Calculated properties

trigonal platinum sulfide (PtS$_2$) (space group P$\bar{3}$m1, trigonal)
functional: PBE+D3(BJ)
cell length a: 3.583 Å
lattice parameter c: 4.652 Å
density ρ: 8.320 g/cc
average distance from each atom to its closest neighbor: 2.396 Å
mean interlayer distance: 4.652 Å
lab value: a = 3.537 Å (CdI2 type), density 7.66 g/cm³ (hexagonal, powder)

orthorhombic MgSiN$_2$ (space group Pna2$_1$, orthorhombic)
functional: DFT-PBE
cell length a: 5.309 Å
unit cell dimension b: 6.495 Å
lattice parameter c: 5.027 Å
lab value: a = 5.272, b = 6.473, c = 4.986 Å (300 K, time-of-flight neutron powder diffraction, on the paper's own axes)

HfTiO4 (space group P21), Nb substituting for Ti, 12.5% Nb
functional: DFT-PBEsol
cell length a: 4.853 Å
unit cell dimension b: 4.938 Å
lattice parameter c: 5.106 Å
mean dopant–neighbour distance over the 7 closest atoms: 2.052 Å
ΔV$_{atom}$/V$_{atom}$: 0.830 %

ZrNCl, bromine substituting for chlorine in a sheet, 1 in 8
functional: DFT-PBEsol
cell length a: 3.595 Å
z$_{max}$ − z$_{min}$ of the atomic positions: 6.372 Å
mean dopant–neighbour distance over the 6 closest atoms: 3.033 Å
areal strain based on area per atom: 0.207 %

rhombohedral sodium lithium niobium oxide (NaLiNb$_2$O$_6$) (space group R3, rhombohedral)
functional: DFT-PBEsol
cell length a: 5.336 Å
lattice parameter c: 13.80 Å

half-Heusler CoZrSb
functional: DFT (r2SCAN)
cell length a: 6.066 Å
density ρ: 8.093 g/cc
average distance from each atom to its closest neighbor: 2.627 Å
mean separation ⟨d⟩ between zirconium and its 4 closest neighbors: 2.627 Å
lab value: a = 6.068 Å (half-Heusler)

orthorhombic tantalum niobium oxide (TaNbO$_5$) (space group Pmm2, orthorhombic), nitrogen substituting for oxygen (site 3 of 6), 2.5% N
functional: DFT-PBEsol
cell length a: 3.829 Å
unit cell dimension b: 12.98 Å
lattice parameter c: 3.909 Å
mean dopant–neighbour distance over the 2 closest atoms: 1.991 Å
ΔV$_{atom}$/V$_{atom}$: 0.260 %

ZrOS (space group P213)
functional: DFT-PBEsol
cell length a: 5.675 Å
density ρ: 5.061 g/cc
average distance from each atom to its closest neighbor: 2.240 Å
shortest interatomic distance: 2.071 Å
lab value: a = 5.7 Å (cubic), density 4.87 g/cm³ (cubic)

monoclinic ordered Ta$_{0.6}$Nb$_{0.4}$C (space group C2/m, monoclinic)
functional: DFT-PBEsol
cell length a: 10.43 Å
unit cell dimension b: 3.143 Å
lattice parameter c: 7.700 Å
β (conventional cell): 119.5 deg

tetragonal ordered W$_{0.5}$Mo$_{0.5}$O$_3$ (space group P4cc, tetragonal)
functional: DFT-PBEsol
cell length a: 5.212 Å
lattice parameter c: 7.932 Å
density ρ: 5.792 g/cc
average distance from each atom to its closest neighbor: 1.817 Å
mean separation ⟨d⟩ between molybdenum and its 5 closest neighbors: 1.858 Å

monoclinic GaTe
functional: PBE+D3(BJ)
cell length a: 17.09 Å
unit cell dimension b: 4.106 Å
lattice parameter c: 10.40 Å
density ρ: 5.530 g/cc
average distance from each atom to its closest neighbor: 2.560 Å
β (conventional cell): 103.2 deg
lab value: a = 17.404, b = 4.077, c = 10.456 Å (on the paper's own axes), density 5.44 g/cm³ (monoclinic)

Ta2Se (space group P4/nmm), Te substituting for Se, 1 in 8
functional: r²SCAN+D3(BJ)
cell length a: 3.377 Å
lattice parameter c: 10.08 Å
mean dopant–neighbour distance over the 5 closest atoms: 2.887 Å
ΔV$_{atom}$/V$_{atom}$: 2.212 %

ZrNi4Zn (space group F-43m)
functional: DFT-PBEsol
cell length a: 6.681 Å
lab value: a = 6.792 Å (powder, X-ray diffraction)

hexagonal Au$_2$AgSn intermetallic (space group P$\bar{6}$m2, hexagonal), bismuth substituting for tin, 1 in 8
functional: DFT (LDA)
remark: doubtful
cell length a: 4.169 Å
lattice parameter c: 5.500 Å

GaAlB4N6 (space group P3m1), Si substituting for B (site 3 of 4), 6.25% Si
functional: DFT-PBE
cell length a: 2.787 Å
lattice parameter c: 13.93 Å
mean dopant–neighbour distance over the 4 closest atoms: 1.791 Å
ΔV$_{atom}$/V$_{atom}$: 2.191 %

tetragonal LiPt$_6$Cd intermetallic (space group P4/mmm, tetragonal), silver substituting for cadmium, 1 in 4
functional: DFT-PBEsol
cell length a: 3.900 Å
lattice parameter c: 7.801 Å
mean dopant–neighbour distance over the 12 closest atoms: 2.790 Å
ΔV$_{atom}$/V$_{atom}$: -0.393 %

orthorhombic titanium tantalum vanadium silicide (Ti$_2$TaVSi$_4$) (space group Pmm2, orthorhombic), zirconium substituting for vanadium, 1 in 4
functional: DFT-PBE
cell length a: 3.576 Å
unit cell dimension b: 7.467 Å
lattice parameter c: 4.474 Å
mean dopant–neighbour distance over the 12 closest atoms: 2.880 Å
ΔV$_{atom}$/V$_{atom}$: 2.312 %

tetragonal NiKPS$_4$ (space group P4$_2$/mnm, tetragonal), barium substituting for potassium, 1 in 4
functional: DFT-PBEsol
cell length a: 8.269 Å
lattice parameter c: 10.50 Å
mean dopant–neighbour distance over the 8 closest atoms: 3.262 Å

orthorhombic TiNiAl$_4$ intermetallic (space group Amm2, orthorhombic)
functional: DFT-PBEsol
cell length a: 3.820 Å
unit cell dimension b: 3.922 Å
lattice parameter c: 11.50 Å
density ρ: 4.134 g/cc
average distance from each atom to its closest neighbor: 2.579 Å
shortest interatomic distance: 2.494 Å

cubic molybdenum cobalt silicide (MoCoSi) (space group F$\bar{4}$3m, cubic), vanadium substituting for molybdenum, 1 in 8
functional: DFT-PBEsol
cell length a: 5.471 Å
mean dopant–neighbour distance over the 4 closest atoms: 2.340 Å
ΔV$_{atom}$/V$_{atom}$: -0.851 %

spinel Ga$_2$ZnO$_4$
functional: DFT-PBE
cell length a: 8.450 Å
lab value: a = 8.334 Å (cubic normal spinel)

monoclinic ordered Sn$_{0.2}$Si$_{0.8}$ (space group C2/m, monoclinic), gallium substituting for silicon (site 2 of 4), 1 in 24
functional: DFT-PBE
cell length a: 6.959 Å
unit cell dimension b: 4.030 Å
lattice parameter c: 16.77 Å
mean dopant–neighbour distance over the 4 closest atoms: 2.456 Å
ΔV$_{atom}$/V$_{atom}$: 0.292 %

stannite-type ZnCu$_2$GeTe$_4$, gallium substituting for zinc, 1 in 4
functional: DFT (r2SCAN)
cell length a: 6.064 Å
lattice parameter c: 11.95 Å
mean dopant–neighbour distance over the 4 closest atoms: 2.663 Å
ΔV$_{atom}$/V$_{atom}$: 0.914 %

RbYOS (space group Pmm2), Te substituting for S, 1 in 8
functional: DFT-PBEsol
cell length a: 3.739 Å
unit cell dimension b: 4.410 Å
lattice parameter c: 6.854 Å
mean dopant–neighbour distance over the 2 closest atoms: 2.914 Å
ΔV$_{atom}$/V$_{atom}$: 2.203 %

monoclinic Zn$_3$Hg$_2$S$_4$Se (space group Cm, monoclinic)
functional: DFT-PBEsol
cell length a: 6.864 Å
unit cell dimension b: 3.963 Å
lattice parameter c: 16.51 Å

orthorhombic TaLaN$_2$O (space group Fmmm, orthorhombic)
functional: DFT-PBEsol
cell length a: 7.855 Å
unit cell dimension b: 7.974 Å
lattice parameter c: 8.252 Å

orthorhombic ordered TiGa$_{0.5}$Al$_{0.5}$ (space group Cmmm, orthorhombic), under +0.75% of biaxial strain in the (100) plane ({100} on the underlying tetragonal axes)
functional: DFT-PBEsol
cell length a: 5.537 Å
unit cell dimension b: 8.015 Å
lattice parameter c: 2.820 Å

orthorhombic cobalt nickel fluoride (CoNiF$_4$) (space group Cmmm, orthorhombic)
functional: DFT-PBE
cell length a: 6.662 Å
unit cell dimension b: 6.683 Å
lattice parameter c: 3.179 Å
density ρ: 4.543 g/cc
average distance from each atom to its closest neighbor: 2.026 Å
shortest interatomic distance: 2.023 Å

hexagonal niobium manganese germanide (NbMnGe) (space group P$\bar{6}$2m, hexagonal)
functional: DFT (LDA)
cell length a: 6.379 Å
lattice parameter c: 3.506 Å
density ρ: 8.890 g/cc
average distance from each atom to its closest neighbor: 2.457 Å
shortest interatomic distance: 2.347 Å
lab value: a = 6.54, c = 3.631 Å (hexagonal)

cubic molybdenum gallium arsenide (Mo$_6$GaAs) (space group Pm$\bar{3}$, cubic)
functional: DFT-PBE
cell length a: 4.958 Å

trigonal NbSiC$_2$ (space group P3m1, trigonal), vanadium substituting for niobium (site 2 of 3), 1 in 9
functional: DFT-PBEsol
cell length a: 3.193 Å
lattice parameter c: 16.28 Å
mean dopant–neighbour distance over the 4 closest atoms: 1.935 Å
ΔV$_{atom}$/V$_{atom}$: -1.317 %

rhombohedral Cs$_2$FCl (space group R$\bar{3}$m, rhombohedral), strontium substituting for cesium, under -1.2% of biaxial strain in the (0001) plane (on the ordered crystal's own axes), 1 in 14
functional: DFT-PBEsol
cell length a: 4.427 Å
lattice parameter c: 22.50 Å
mean dopant–neighbour distance over the 6 closest atoms: 2.681 Å
ΔV$_{atom}$/V$_{atom}$: -1.427 %